rutile tungsten dioxide (P42/mnm, #136) | DFT-PBEsol (remark: doubtful) | density of states within about 0.2 eV of the Fermi energy 0.250 states/eV per atom
CsPbF3 (R3c) | TPSS | atomic volume 22.9 Å³/atom [expt.: volume = 21.84 Å³/atom (diffraction)]